Simulation summary

Calculations on Cl4SSc4Se3 [Fmm2, no. 42] with HSE06+D3 yield a calculated energy gap of 2.50 eV. Calculations on TiMo2Pt [P42/mmc] with r2SCAN+D3(BJ)-ATM+SOC yield a calculated energy gap of 0.00 eV. Calculations on AlInN4Sc2 [P2/m, no. 10] (+2.4% [100] uniaxial strain) with GW (G₀W₀@r2SCAN) yield a calculated energy gap of 2.59 eV. With r2SCAN+rVV10, we obtain for ZrTa2Rh9 [P-3m1] a calculated energy gap of 0.00 eV. Calculations on Br3Ca [P-1, no. 2] (using the SrBr3 cell parameters) with PBEsol+D3 yield a calculated energy gap of 1.84 eV. With r2SCAN+rVV10, we obtain for TaIrCoAl [R3m] (-3% biaxial strain in the (110) plane) a calculated energy gap of 0.25 eV. Calculations on MgZn3TeS2Se [Amm2] with LDA yield a calculated energy gap of 0.49 eV. With PBEsol, we obtain for alpha-Bi2O3 [P2_1/c, no. 14] (pressure: 15 GPa) a calculated energy gap of 1.83 eV. In experiments on Bi2O3 (α, monoclinic, P21/c) at ambient pressure, the band gap is 2.8 eV. Calculations on Cl4Cs2Mg [I4/mmm, no. 139] with r2SCAN+D3(BJ) yield a calculated energy gap of 5.74 eV. Calculations on Ba2SeTe [P4/mmm, no. 123] with PBEsol yield a calculated energy gap of 1.55 eV. With PBEsol, we obtain for Ba3O9Y4 [R-3, no. 148] a calculated energy gap of 3.63 eV. As measured, Ba3O9Y4 (R3) has a band gap of 5.59 eV (powder, diffuse reflectance). With PBEsol+SOC, we obtain for IrPt3 [Cmmm, no. 65] a calculated energy gap of 0.00 eV. With HSE06, we obtain for Pb3Se2Te3Zn2 [Cm, no. 8] a calculated energy gap of 0.83 eV. With HSE06, we obtain for AlCu2GaS2Se2 [C2, no. 5] a calculated energy gap of 2.18 eV. With SG4, we obtain for Hf2RhRu [Fm-3m, no. 225] a calculated energy gap of 0.00 eV. With HSE06, we obtain for LaSiSn2Zn [I4mm, no. 107] a calculated energy gap of 0.00 eV.